compound  space group  system  theory  theoretical energy gap [eV]  expt.
BaFeO2  P4/mmm  -  r²SCAN  0.00  -
CoMnS2  P63mc  -  r²SCAN  0.89  -
rhombohedral RbBr3  R-3m  -  HSE06  3.01  -
orthorhombic GeS  Pnma  start: r²SCAN  GW (G₀W₀@r2SCAN)  1.05  band gap 1.59 eV (single crystal, room-temperature absorption)